At the r2SCAN+D3(BJ) level, Sr3Ga2As4 (space group C2/c) shows a volume of 27 Å³/atom.

At the Stillinger-Weber (force field) level, Cd5SSe4 (space group I-4m2) shows a volume of 27 Å³/atom.

At the PET-MAD-S 1.6 (machine-learned potential) level, rock-salt GaTe (space group Fm3̄m) shows a volume of 25 Å³/atom. In the lab, GaTe (C2/m) shows a volume of 29.94 Å³/atom (diffraction).

At the DFT (r2SCAN) level, Ba2MgMoO6 (space group Fm-3m) shows a volume of 13 Å³/atom.

At the hybrid DFT (HSE06) level, MgCdZn₂S₄ (space group P4̄2m) (-1% biaxial strain in the (001) plane) shows a volume of 22 Å³/atom.

At the LAK level, VSn (space group I4/mmm) shows a volume of 20 Å³/atom.

At the DFT (r2SCAN) level, RuAl5 (space group I4/mcm) shows a volume of 17 Å³/atom.

According to DFT (PBEsol), AlInSbBi (space group Pmm2) (-0.8% biaxial strain in the (010) plane) has a volume of 33 Å³/atom.

According to r2SCAN+SOC, RhBiSe (space group P2₁3) has a volume of 21 Å³/atom.

At the hybrid DFT (HSE06) level, orthorhombic NiGe (+0.8% biaxial strain in the (010) plane) shows a volume of 13 Å³/atom. Measurements on unstrained NiGe (Pnma) find a volume of 13.40 Å³/atom (diffraction).

At the MACE-MPA-0 (machine-learned potential) level, Si₂SeS₂ (space group Cc) shows a volume of 31 Å³/atom.

At the DFT (r2SCAN) level, Ta₃Nb₃As₃Sb₂P (space group C2) (at 4 GPa) shows a volume of 18 Å³/atom.

At the DFT (PBEsol) level, NbAuLi (space group Cmme) shows a volume of 16 Å³/atom.

At the optB88-vdW level, RuB (space group P6̄m2) shows a volume of 10 Å³/atom.

According to DFT (r2SCAN), Cs2PdS2 (space group Immm) has a volume of 29 Å³/atom.

According to DFT (r2SCAN), LaFeCoP₂ (space group I4̄m2) has a volume of 16 Å³/atom.

At the DFT (PBEsol) level, Hf6NiGe2 (space group P-62m) (-1% uniaxial strain along [0001]) shows a volume of 18 Å³/atom.

At the hybrid DFT (HSE06) level, ordered In₀.₂₅Ga₀.₇₅As (space group I4̄2m) (at 1.5 GPa) shows a volume of 24 Å³/atom.

According to DFT (PBEsol), CaLaNiCu (space group Amm2) has a volume of 22 Å³/atom.

At the DFT-LDA level, GaAl₃As₂Bi₂ (space group P3m1) shows a volume of 26 Å³/atom.

According to PET-OMat-S+D3(BJ) (machine-learned potential), Ga₂SSeTe (space group Cm) has a volume of 26 Å³/atom.

At the PET-OMAD-S (machine-learned potential) level, SrScAlTeSe3 (space group Aem2) shows a volume of 28 Å³/atom.

At the DFT (PBEsol) level, HfZr2Co3Zn3In3 (space group Imm2) shows a volume of 16 Å³/atom.

According to DFT (r2SCAN), HfPbSi₂O₈ (space group I4̄m2) has a volume of 11 Å³/atom.